DFT results

crystal & symmetry & theory & ε(0) & experiment \\
\hline
GaF3 & R-3c & DFT-r2SCAN & 6 & - \\
Ba2ScO3F & I4mm & DFT-r2SCAN & 18 & - \\
K2Si4O9 & P212121 & DFT-r2SCAN & 7 & - \\
NaInSe2 & R-3m & DFT-r2SCAN & 16 & - \\
Ba2O(O2) & P4mm & DFT-r2SCAN & 17 & - \\
Ba2CaCl6 & P-62m & DFT-r2SCAN & 11 & - \\
wurtzite LiCl & - & DFT-r2SCAN & 4 & LiCl (Fm-3m): static permittivity 11.95 (tabulated) \\
ordered K0.5Li1.5Se & C2/m & DFT-PBEsol & 12 & - \\
NaLiSb2Te4 & R-3m & DFT-r2SCAN & 167 & - \\
Ba7Hf6TiO21 & R-3 & DFT-r2SCAN & 56 & - \\
SrBeF4 & Pna21 & DFT-r2SCAN & 8 & - \\
RbInO2 & R-3m & DFT-HSE06 & 11 & - \\
YBiV2O8 & I-4 & DFT-r2SCAN & 38 & - \\
BiTeBr & Pnma & r²SCAN+rVV10 & 35 & - \\
Cs2OsO4F2 & Cmc21 & DFT-r2SCAN & 7 & - \\
MgIn2SiP4 & I-42m & DFT-r2SCAN & 11 & - \\
CsVTeO6 & Ima2 & DFT-r2SCAN & 23 & - \\
ordered BaHf0.5Ti0.5O3 & Fm-3m & DFT-PBEsol & 85 & BaHf0.5Ti0.5O3 (alloy, Pm-3m): static permittivity 90 (film, approximate, after 700 °C anneal, on TiN) \\
Ba7B16O31 & C2 & DFT-r2SCAN & 6 & - \\
Na3Dy2(BO3)3 & C2 & DFT-r2SCAN & 10 & - \\
Sr2CdO2Cl2 & C2/m & DFT-r2SCAN & 12 & - \\
ordered Sr0.5Ca0.5ZrO3 & Pmn21 & DFT-r2SCAN & 35 & - \\
NaScZr2N4 & R-3m & DFT-r2SCAN & 34 & - \\
CsBiF6 & R-3 & DFT-r2SCAN & 5 & - \\